| Formula | Symmetry | System | observed | Theory | Remark | Result |
|---|---|---|---|---|---|---|
| GaAlN2 | P3m1 | P3m1 order with 12% unlike pairs | - | PET-OMAD-S (machine-learned potential) | - | cell volume per atom 10.9 A^3/atom |
| monoclinic Al4Se3S | Pm, no. 6 | - | - | PBE+D3(BJ) | doubtful | conduction-band effective mass 0.46 m₀ |
| cubic Cu3GaN | Pm-3m, no. 221 | - | - | r²SCAN+SOC | - | cell volume per atom 12.2 A^3/atom |
| cubic TaNbW2 | F-43m, no. 216 | - | - | DFT (PBE) | - | ΔEf -0.07 eV per atom |
| LiNbO3-type manganese metastannate | - | ε_biax = -2% in the (0001) plane | - | DFT (PBEsol) | - | total magnetic moment per atom 0.00 Bohr magnetons per atom |
| trigonal ZrTa2C3 | P-3m1, no. 164 | - | - | r2SCAN meta-GGA | - | min. optical phonon freq. at Γ (imag. as negative) 96.22 cm^-1 |
| orthorhombic TiWCu2 | Pmm2, no. 25 | - | - | r2SCAN meta-GGA | doubtful: it includes the strain energy of another functional's geometry | ΔEf 0.27 eV per atom |
| monoclinic Ti2IrPdSi4 | Pm, no. 6 | -0.75% axial strain in the [010] direction | - | r2SCAN meta-GGA | - | DOS near EF (about ±0.2 eV) 0.496 states/eV per atom; ΔE vs. the undeformed cell 0.313 meV/atom; uniaxial stress σ (positive in tension) -0.829 GPa |
| BiSbO4 | Cmmm | +2.4% uniaxial strain along [001] | - | DFT (PBE) | - | ΔE vs. the undeformed cell 5.373 meV/atom; uniaxial stress σ (positive in tension) 4.886 GPa |
| trigonal Bi2MnGeTe5 | P3m1, no. 156 | - | - | HSE03 | - | largest local spin magnetic moment μ_spin 4.453 μ_B |
| rhombohedral NiAl (nickel monoaluminide) | R-3m, no. 166 | +1.6% axial strain in the [1-100] direction | - | DFT (PBE) | - | DOS near EF (about ±0.2 eV) 0.391 states/eV per atom; average electron speed at the Fermi level 6.441 10⁵ m/s |
| rhombohedral ZrSn3S8 | R-3m, no. 166 | +0.8% axial strain in the [0001] direction | - | r²SCAN+D3(BJ)-ATM | - | conduction-band effective mass 0.45 m₀ |
| rhombohedral Mg3ZnO4 | R-3m, no. 166 | - | - | rigid-ion Morse (force field) | - | polycrystalline shear modulus in the Voigt-Reuss-Hill approximation 103.6 GPa; aggregate Young's modulus Y (VRH) 259.2 GPa; energy relative to the C2/m phase -0.18 meV/atom |
| trigonal CaMg2Bi2 | P-3m1, no. 164 | with the lattice vectors of CaMg2Sb2 | - | r2SCAN meta-GGA | - | elastic modulus C33 80.59 GPa; elastic modulus C44 31.94 GPa; ν_VRH 0.254; polycrystalline longitudinal sound velocity 3.848 km/s; isotropic aggregate VS 2.210 km/s; ΘD (elastic) 239.2 K |
| ferroelectric orthorhombic hafnium oxide | - | - | HfO2 (phase not stated): formation enthalpy = -271.5 kcal/mol, or -3.924 eV/atom (298 K) | DFT (PBEsol) | doubtful: it includes the strain energy of another functional's geometry | ΔEf -3.54 eV per atom |
| MoSeTe | - | 2D sheet | - | DFT-LDA | - | calculated energy gap 1.40 eV |
| Bi2Te3 (bismuth telluride) | - | 2D sheet | - | DFT (PBEsol) | - | mean 2D Young's modulus 51.85 N/m |
| tetragonal CuGaSeTe | I4mm, no. 107 | - | - | DFT-LDA | - | cell volume per atom 19.5 A^3/atom |
| CdI2 (cadmium iodide) | - | 2D sheet | - | PW91 | - | calculated lowest direct bandgap 2.622 eV |
| rhombohedral YbGePCl | R3m, no. 160 | - | - | rev-vdW-DF2 | - | cell parameter a 3.809 Å; length of lattice vector c 22.79 Å; crystallographic density Dx 5.431 g/cc; nearest-neighbor distance averaged over all atoms 2.608 Å; shortest Yb–neighbor distance in the first coordination shell 2.684 Å; distance from ytterbium to the furthest atom in its first coordination sphere 2.849 Å |
| 4H-SiC | P63mc | -2.4% uniaxial strain along [0001] | unstrained SiC (3C, F-43m): smallest direct gap = 6.0 eV (298 K) | GW (G0W0@PBEsol) | - | calculated lowest direct bandgap 4.321 eV |
| B1 niobium carbide | - | - | volume = 11.16 Å³/atom (diffraction) | r2SCAN meta-GGA | - | cell volume per atom 11.4 A^3/atom |
| Ta4Ti3C7 | Cm | -3% biaxial strain in the (001) plane | - | DFT (PBEsol) | - | cell parameter a 13.11 Å; lattice parameter b 3.014 Å; length of lattice vector c 7.698 Å; crystallographic density Dx 11.15 g/cc; nearest-neighbor distance averaged over all atoms 2.114 Å; shortest C–neighbor distance in the first coordination shell 2.080 Å |
| tetragonal GeSnO2 | P4mm, no. 99 | at 2 GPa | - | PBE+D3(BJ) | - | cell volume per atom 15.0 A^3/atom |
| monoclinic In4AlAs5 | Cm, no. 8 | - | - | DFT (PBEsol) | - | cell parameter a 14.07 Å; lattice parameter b 4.250 Å; length of lattice vector c 10.40 Å; crystallographic density Dx 5.284 g/cc; nearest-neighbor distance averaged over all atoms 2.565 Å; interaxial angle β in the conventional cell 119.5 deg |
| tetragonal MnFeNi6 | P4/mmm, no. 123 | ε_biax = +1% in the (100) plane | - | DFT (PBE) | - | DOS near EF (about ±0.2 eV) 0.706 states/eV per atom; spin polarization near the Fermi level -43.00 %; largest local spin magnetic moment μ_spin 3.305 μ_B; ΔE vs. the undeformed cell 1.458 meV/atom |
| BaPbSn2O6 | P4/mmm | -0.8% biaxial strain in the (001) plane | - | HSE06@PBE | - | calculated lowest direct bandgap 3.196 eV |
| 1T-FeCl2 | P-3m1 | - | FeCl2 (R-3m): volume = 21.91 Å³/atom (diffraction) | rev-vdW-DF2 | - | cell volume per atom 20.3 A^3/atom |
| tetragonal Pb2HfSnO6 | P4mm, no. 99 | P4mm-ordered, unlike-pair fraction 67% | - | MACE-MPA-0 (machine-learned potential) | - | cell volume per atom 14.4 A^3/atom |
| triclinic Tl2Cr2As2O7 | P1, no. 1 | - | - | r2SCAN meta-GGA | - | total magnetic moment per atom 0.46 Bohr magnetons per atom |
| trigonal TiS2 (titanium disulfide) | P-3m1, no. 164 | with the lattice vectors of SnS2 | - | DFT (PBE) | - | calculated lowest direct bandgap 0.275 eV |
| trigonal SnGe2C | P3m1, no. 156 | - | - | PET-MAD-S 1.6 (machine-learned potential) | doubtful: it includes the strain energy of another functional's geometry | ΔEf 0.52 eV per atom |